First-principles data

Crystal  Space group  System  Functional  Remark  Volume [Å³ per atom]  measured
La2Cu2O5  Pbam  -2.4% biaxial strain in the (001) plane  HSE06  -  12.0  unstrained La2Cu2O5 (Pbam): volume = 12.53 Å³/atom (diffraction)
hexagonal ScTi2N  P6_3/mmc  -  MACE-MPA-0 (machine-learned potential)  -  15.0  -
orthorhombic SnPb2S3  Pmmn  (001)-plane biaxial strain: -1%  r²SCAN  -  26.1  -
Pd2Mn  Pnma  -  PBEsol  not the ground state  14.4  -